With Slack's formula on r²SCAN+rVV10's elastic constants, we obtain for BaMn2O4 in P21/m a lattice thermal conductivity estimated with the Slack equation at 300 K of 2.6 W/mK.
Calculations on Al2AsP in P-4m2 with Slack's formula on r²SCAN's elastic constants yield a lattice thermal conductivity estimated with the Slack equation at 300 K of 20.5 W/mK.
In experiments on NaBiTe2 (alloy, Fm-3m), the thermal conductivity is 0.64 W/(m K) (300 K). Calculations on NaBiTe2 in R-3m with Slack's formula on r²SCAN's elastic constants yield a lattice thermal conductivity estimated with the Slack equation at 300 K of 3.9 W/mK.
With Slack's formula on r²SCAN's elastic constants, we obtain for Ba8CaZn7As8F8 in I-4m2 a lattice thermal conductivity estimated with the Slack equation at 300 K of 1.6 W/mK.
Calculations on Al4SbAs3 in P-43m with Slack's formula on r²SCAN+rVV10's elastic constants yield a lattice thermal conductivity estimated with the Slack equation at 300 K of 9.0 W/mK.
With Slack's formula on r²SCAN+U's elastic constants, we obtain for ordered MnGe0.0625Si0.9375O3 in P1 a lattice thermal conductivity estimated with the Slack equation at 300 K of 1.9 W/mK.